Calculated properties

formula	symmetry	system	method	remark	result	measured
(100) V8Au surface	I4/mmm, No. 139	4.4 Å film	MACE-MPA-0 (machine-learned potential)	-	surface energy 2.72 J/m2	-
NbSn2S3Se3	P3m1, No. 156	arsenic replacing selenium (site 1 of 3), 1 in 12	r2SCAN+D3(BJ)	-	DOS near E_F (about ±0.4 eV) 0.220 states/eV per atom	-
Ta3WMn2	P4/mmm	(101) surface, 11.7 Å film	LDA	-	DOS near E_F (about ±0.2 eV) 0.799 states/eV per atom; spin polarisation near the Fermi level -2.75 %	-
(010) InGa2P2Sb surface	Imm2, No. 44	6.2 Å film	r2SCAN	-	surface energy 0.71 J/m2	-
CrMnRuSb	F-43m, No. 216	-	PBEsol	doubtful	theoretical VBM–CBM gap 0.00 eV	-
CaTaNO2	I4/mcm	(100) surface, 10.9 Å film	HSE06	-	theoretical direct gap E_g,dir 2.902 eV	bulk CaTaNO2 (orthorhombic perovskite, Pnma): band gap = 2.4 eV (powder, diffuse reflectance)
BaSrSn2O4	Pmm2, No. 25	-	MS0	-	volume 23.0 Å³ per atom	-
Hf3WC4	C2/m, No. 12	-	PET-OMAD-S (machine-learned potential)	-	bulk modulus B_0 260 GPa	-
(100) Cu2GeSTe2 surface	Imm2, No. 44	4.2 Å film	HSE06	-	theoretical direct gap E_g,dir 1.636 eV	-
HfTa4C5	I4/mmm, No. 139	-	PET-OMat-S (machine-learned potential)	without LO-TO splitting	maximum zone-center phonon frequency (no LO-TO splitting) 625 1/cm	-
LaZn2GaGe	Imm2, No. 44	-	r2SCAN	-	volume 19.6 Å³ per atom	-
BaCdOPo	P63mc, No. 186	neutral missing polonium atom, 32-atom cell, from the pure elements	r2SCAN+D3(BJ)-ATM	doubtful: it includes the strain energy of another functional's geometry	energy of formation 2.05 eV	-
(010) Cs2PbSn2Te4 surface	C2/m, No. 12	8.8 Å film	r2SCAN+rVV10	-	E_vac − E_VBM 4.62 eV	-
Y2Ni4AlSi3	P-4m2, No. 115	neutral missing silicon atom (4-fold site), 30-atom cell	r2SCAN	-	avg. 1NN radial relaxation around the defect (+ outward, − inward) -0.008 Å; maximum displacement of a host atom from its unrelaxed position 0.028 Å	-
(010) BaAgSbSe3 surface	P21/m, No. 11	4.2 Å film	HISS+SOC	-	E_vac − E_CBM 2.75 eV	-
Pt2Ni3B2	C2/m, No. 12	-	r2SCAN	-	formation enthalpy -0.24 eV/atom	-
TaMoCo5Al	Amm2, No. 38	neutral antisite cobalt on the molybdenum sublattice, 32-atom cell, from the pure elements	PET-OMat-S (machine-learned potential)	-	energy of formation 0.56 eV	-
Ba3CaTe4	Cmmm	I substituting for Te (next to 5 Ba and 1 Ca), 1 in 16	optB88-vdW	-	theoretical largest energy gap near the Fermi level 1.472 eV; theoretical energy gap between occupied and unoccupied states 0.000 eV	-
Fr2TlRhF6	Fm-3m, No. 225	-	HSE06	-	theoretical VBM–CBM gap 4.32 eV	-
Ca3PCl3 perovskite	-	-	PBEsol	-	volume 25.4 Å³ per atom	volume = 26.22 Å³/atom (diffraction)
Ga4AlN5	Imm2, No. 44	arsenic replacing nitrogen (next to 4 Ga), 1 in 25	r2SCAN	-	energy of substitution 3.20 eV	-
Co2AgAl4	R3m, No. 160	-	PET-OMat-S (machine-learned potential)	-	formation enthalpy -0.07 eV/atom	-
MnNi5P	P4/mmm, No. 123	-	r2SCAN	-	lattice constant a 3.567 Å; c-axis lattice parameter 6.247 Å	-
Zr4Ru	I4/m	-	PBEsol	-	formation enthalpy -0.26 eV/atom	-
(11-20) SrMgZn surface	P-6m2, No. 187	7.2 Å film	HSE06	doubtful: it includes the strain energy of another functional's geometry	surface energy 0.65 J/m2	-
Ca3Mg4Ge4	C2/m, No. 12	antimony replacing germanium (6-fold site), 1 in 12	HSE06	-	energy of substitution -0.20 eV	-
CaCu2Al	-	(11-20) film, about 10 Å thick, with Si for the outermost Al	HSEsol	-	E_vac − E_F 3.55 eV	-
Mg3HgS4	Cmmm, No. 65	-	r2SCAN	doubtful	theoretical largest energy gap near the Fermi level 0.619 eV; theoretical energy gap between occupied and unoccupied states 0.619 eV	-
Y2PtNi3Si4	P-4m2, No. 115	lead replacing silicon (site 1 of 3), 1 in 16	r2SCAN	-	lattice constant a 4.003 Å; c-axis lattice parameter 9.692 Å; average distance from the dopant site to its 4 nearest neighbors 2.485 Å; ΔV/V (per-atom volumes) 2.357 %	-
Hf2WGa2	P4/mbm	(100) surface, 6.9 Å film	SevenNet-l3i5 (machine-learned potential)	-	surface energy 1.69 J/m2	-
kawazulite (Bi2Te2Se)	-	-	TASK	-	theoretical largest energy gap near the Fermi level 1.035 eV; theoretical energy gap between occupied and unoccupied states 1.035 eV	band gap = 0.3 eV (kawazulite, rhombohedral tetradymite-type, single crystal, 295 K, infrared reflectance with Kramers-Kronig analysis)
(100) NaLi2CrO4 surface	I-42m, No. 121	10.0 Å film	r2SCAN	-	E_vac − E_VBM 4.79 eV	-